{"compound": "orthorhombic F₅NaSn₂", "space_group": "Ccce, no. 68", "method": "r2SCAN+rVV10", "formation energy [eV per atom]": -2.6}
{"compound": "trigonal Cd₅Hg₃Zr", "space_group": "P31m, no. 157", "method": "r2SCAN+rVV10", "formation energy [eV per atom]": 0.0}
{"compound": "orthorhombic F₆Pb₂Sn", "space_group": "Cmcm, no. 63", "method": "r2SCAN+rVV10", "formation energy [eV per atom]": -2.5}
{"compound": "K2Lu3Zn6Ge4", "space_group": "P-3m1", "method": "r²SCAN", "formation energy [eV per atom]": -0.4}
{"compound": "trigonal AcAu₂CsHg₂", "space_group": "P-3m1, no. 164", "method": "r²SCAN", "formation energy [eV per atom]": -0.6}
{"compound": "orthorhombic O₄SnW", "space_group": "Ama2, no. 40", "method": "r²SCAN", "formation energy [eV per atom]": -2.0, "measured": "O4SnW (phase not stated): formation enthalpy = -1163 kJ/mol (298 K)"}
{"compound": "hexagonal Ni₃Th₇", "space_group": "P6₃mc, no. 186", "method": "r²SCAN", "formation energy [eV per atom]": -0.3}
{"compound": "rhombohedral CaLi₄S₂Se", "space_group": "R-3m, no. 166", "method": "HSE06", "formation energy [eV per atom]": -1.6}
{"compound": "tetragonal Cl₃LiRa", "space_group": "P4/mbm, no. 127", "method": "r²SCAN", "formation energy [eV per atom]": -2.5}
{"compound": "tetragonal BaClNaTe", "space_group": "P4/nmm, no. 129", "method": "vdW-DF-cx", "formation energy [eV per atom]": -1.8}
{"compound": "monoclinic BClSSe₂Tl₄", "space_group": "Cm, no. 8", "method": "r²SCAN", "formation energy [eV per atom]": -0.6}
{"compound": "cubic Cd₃Pr", "space_group": "Fm-3m, no. 225", "method": "r²SCAN", "formation energy [eV per atom]": -0.4, "measured": "formation enthalpy = -155.2 kJ/mol, or -0.4021 eV/atom (298 K, solution calorimetry in liquid Sn)"}